compound & symmetry & system & functional & remark & result & experiment \\
\hline
trigonal ordered Mg0.5Zn0.5Te & P3m1 & - & PET-OMAD-S (machine-learned potential) & - & isotropic shear modulus μ (Hill approximation) 15.44 GPa; VRH Young's modulus 41.15 GPa; elastic stiffness c11 61.68 GPa; elastic stiffness c12 32.04 GPa; elastic stiffness c13 26.05 GPa; elastic stiffness c33 77.29 GPa & - \\
WNbC2 & Imm2 & - & SevenNet-0 (machine-learned potential) & - & atomic volume 11.2 Å3/atom & - \\
tetragonal MoCo2Al intermetallic & P4/mmm & - & DFT (r2SCAN) & - & elastic stiffness c13 160.3 GPa; elastic stiffness c33 370.2 GPa; elastic stiffness c44 185.2 GPa; Drude ħω_p (rms average over x, y and z) 4.884 eV; bare in-plane plasma frequency ωp,ab 5.091 eV; ωp ∥ c 4.440 eV & - \\
cubic iridium antimonide Ir2Sb & Fm-3m & - & MACE-MPA-0 (machine-learned potential) & - & polycrystalline longitudinal sound velocity 4.080 km s⁻¹; polycrystalline transverse sound velocity 1.900 km s⁻¹; elastic-constant Debye temperature TD 241.6 K & - \\
B2 rhodium aluminide & - & - & DFT (PBEsol) & - & lattice parameter along the a axis 2.972 Å; density ρ 8.215 g/cc; average nearest-neighbor distance 2.574 Å; Rh–neighbour distance averaged over the 8 closest atoms 2.574 Å & a = 2.98 Å (CsCl type), density 8.1 g/cm³ (X-ray) \\
AuCu2In & P-3m1 & - & PET-OMAD-S (machine-learned potential) & - & elastic stiffness c44 41.81 GPa; isotropic Poisson ratio (VRH) 0.401; polycrystalline longitudinal sound velocity 3.542 km s⁻¹; polycrystalline transverse sound velocity 1.442 km s⁻¹; elastic-constant Debye temperature TD 194.1 K & - \\
zinc telluride (ZnTe) & - & - & DFT (PBEsol) & - & electron effective mass m* 0.08 m_e & electron mass 0.12 m_e (cubic (Td), single crystal) \\
cubic Na4HI3 & Pm-3m & - & PET-OMAD-S (machine-learned potential) & - & enthalpy of formation -0.98 eV/atom & - \\
Rb6Te2Se & Immm & - & DFT (LDA) & - & atomic volume 44.3 Å3/atom & - \\
zinc-blende AlAs & F-43m & -1.5% uniaxial strain along [110] & GLLB-SC & - & calculated Eg^dir 3.190 eV & unstrained AlAs (zincblende, F-43m): smallest direct gap 2.95 eV (300 K) \\
cubic Zn2Pb intermetallic & Fm-3m & - & WC & - & atomic volume 23.3 Å3/atom & - \\
rhombohedral KO3Br & R3m & +2.4% biaxial strain in the (0001) plane & DFT (PBEsol) & - & hole effective mass (harmonic mean over directions) 2.492 m_e; E_strain 2.432 meV atom⁻¹; direction-averaged in-plane stress σip (positive for tension) 1.020 GPa & - \\
Ti2CSn MAX phase & - & -2% uniaxial strain along [0001] & DFT (r2SCAN) & - & calculated E_gap 0.00 eV & - \\
half-Heusler YNiBi & F-43m & - & PET-OMat-S (machine-learned potential) & - & atomic volume 22.8 Å3/atom & - \\
rock salt magnesium sulfide & - & - & PET-OMat-S (machine-learned potential) & - & average lattice thermal conductivity at 300 K 14.85 W/(m·K); mean phonon thermal conductivity κph at 300 K, excluding phonon-isotope scattering 15.50 W/(m·K) & - \\
InAg2Sb & P-6m2 & - & DFT (PBEsol) & - & lowest ω_opt(Γ) (< 0 if imaginary) 85.33 cm⁻¹; phonon-induced electrical resistivity parallel to the basal plane at 300 K 13.50 μΩ cm; e-ph resistivity at 300 K (I ∥ c) 19.89 μΩ cm; total EPC strength λ 0.522; mean free path le of conduction electrons at 300 K 8.680 nm & - \\
tetragonal CoTi3 intermetallic & P4/mmm & - & EAM (force field) & without LO-TO splitting & highest-frequency Γ mode without LO–TO splitting 287 cm⁻¹ & - \\
rhombohedral ordered Sc0.5Al0.5N & R-3m & +1.6% biaxial strain in the (0001) plane, other dimensions held & DFT (LDA) & - & calculated E_gap 0.67 eV & - \\
TiP & P63/mmc & - & DFT (r2SCAN) & - & density of states within about 0.2 eV of the Fermi energy 0.382 states/eV per atom & - \\
germanium (Ge) & - & - & RPBE & - & atomic volume 24.6 Å3/atom & volume 22.64 Å³/atom (298 K, diffraction) \\
hcp hafnium & - & - & DFT (r2SCAN) & - & density of states within about 0.2 eV of the Fermi energy 0.670 states/eV per atom; mean carrier speed at the Fermi energy 4.255 10⁵ m/s; Drude ħω_p (rms average over x, y and z) 4.285 eV; bare in-plane plasma frequency ωp,ab 4.215 eV; ωp ∥ c 4.423 eV; direction-averaged resistivity scaling figure of merit (ρ0λ) 14.05 10⁻¹⁶ Ω m² & - \\
LiPdGa2 & Fm-3m & - & DFT (PBEsol) & - & density of states within about 0.2 eV of the Fermi energy 0.229 states/eV per atom; mean carrier speed at the Fermi energy 10.57 10⁵ m/s; isotropic shear modulus μ (Hill approximation) 33.29 GPa; VRH Young's modulus 89.82 GPa; elastic stiffness c11 112.3 GPa; elastic stiffness c12 92.72 GPa & - \\
beta-strontium cyanamide & - & +0.8% biaxial strain in the (0001) plane & mBJ & doubtful & electron effective mass m* 0.75 m_e & - \\
magnesium oxide (MgO) & - & +1% biaxial strain in the (111) plane & PET-OMAD-S (machine-learned potential) & - & atomic volume 9.5 Å3/atom & unstrained MgO (Fm-3m): volume 9.44 Å³/atom (diffraction) \\
niobium (Nb) & - & at 4 GPa & DFT (r2SCAN) & - & atomic volume 17.6 Å3/atom & Nb (Im-3m) at ambient pressure: volume 17.98 Å³/atom (diffraction) \\
wurtzite magnesium selenide & P6_3mc & -2% biaxial strain in the (0001) plane & PW91 & - & calculated Eg^dir 2.724 eV & unstrained MgSe (zinc blende, F-43m): band gap 4.05 eV (300 K) \\
cubic zirconium tungsten nitride ZrW3N4 & Pm-3m & - & PW91 & without LO-TO splitting & highest-frequency Γ mode without LO–TO splitting 492 cm⁻¹ & - \\
TiNiSi & F-43m & at 10 GPa & DFT (PBEsol) & - & lattice parameter along the a axis 5.420 Å; density ρ 5.617 g/cc; average nearest-neighbor distance 2.347 Å; minimum distance from Ti to its nearest neighbors 2.347 Å; distance from Ti to its farthest first-shell neighbor 2.347 Å; volume change -5.097 % & - \\
orthorhombic AlCu2 intermetallic & Immm & on the lattice of NiCu2 & DFT (PBEsol) & - & density of states within about 0.2 eV of the Fermi energy 0.233 states/eV per atom; mean carrier speed at the Fermi energy 11.49 10⁵ m/s & - \\
φ-AgIn2 & - & - & DFT (r2SCAN) & - & atomic volume 22.4 Å3/atom & volume 22.17 Å³/atom (diffraction) \\
tetragonal diplatinum silicide (Pt2Si) & I4/mmm & - & DFT (PBEsol) & without LO-TO splitting & highest-frequency Γ mode without LO–TO splitting 344 cm⁻¹ & - \\
rhombohedral NaNCO & R3m & +1% biaxial strain in the (0001) plane & GLLB-SC & - & calculated Eg^dir 8.409 eV & - \\